Calculated properties

Crystal  Symmetry  Case  Theory  Average volume per atom [Å^3/atom]  lab value
CuNiHf₂  Amm2  ε_biax = -0.8% in the (010) plane  PET-OMat-S (machine-learned potential)  17  -
wurtzite zinc sulfide  P6₃mc  ε_biax = -0.5% in the (0001) plane  PET-OMat-S (machine-learned potential)  20  unstrained ZnS (P63mc): volume 19.81 Å³/atom (diffraction)
magnesium tin nitride (MgSnN₂)  R3m  ε_biax = +3% in the (11-20) plane  DFT-LDA  15  -
Zn₃MgS₃Se  R3m  +0.5% strain applied along the [1-100] axis  DFT (PBEsol)  21  -
AgCo₂Ir  P4/mmm  -  DFT (PBEsol)  13  -
FeNi  Pm-3m  under 2.5 GPa  DFT-LDA  11  FeNi (P4/mmm) at ambient pressure: volume 11.49 Å³/atom (diffraction)
SnTaSe₄  P-6m2  -  PBE+D3(BJ)  23  -
Mg₃PbS₄  R3m  under 1 GPa  DFT (PBE)  25  -